Calculated properties

* Si5Ge3Sn2 (R3m), +2.4% uniaxial strain along [0001]: PBEsol calculated band gap 0.00 eV
* HfZrTi2Si4 (Pm), +3% uniaxial strain along [010], other dimensions held: PBEsol (remark: doubtful: the k-mesh, or the interpolation on it, may be too coarse) density of states within about 0.2 eV of the Fermi level 0.279 states/eV per atom
* M-type yttrium orthotantalate: PBE0@PBE calculated smallest direct gap 6.861 eV [observed: band gap = 5.0 eV (transmittance)]
* Li6S2HI (C2): r2SCAN+D4 hole mass (harmonic mean over directions) 1.181 m_e
* InCuNiSn (Pmn21), on the lattice of AgCuNiSn: LDA calculated band gap 0.00 eV
* TiMoN2 (P-6m2), P-6m2 order with 6% unlike pairs: PBE volume 10.0 Å³ per atom
* Cd4Hg2SSe5 (P3m1), +1% uniaxial strain along [0001], other dimensions held: LDA energy relative to the unstrained cell 0.670 meV/atom, uniaxial stress, positive in tension 0.939 GPa
* Hf5C4N (R-3m), +1.2% biaxial strain in the (0001) plane: MACE-MPA-0 (machine-learned potential) volume 12.6 Å³ per atom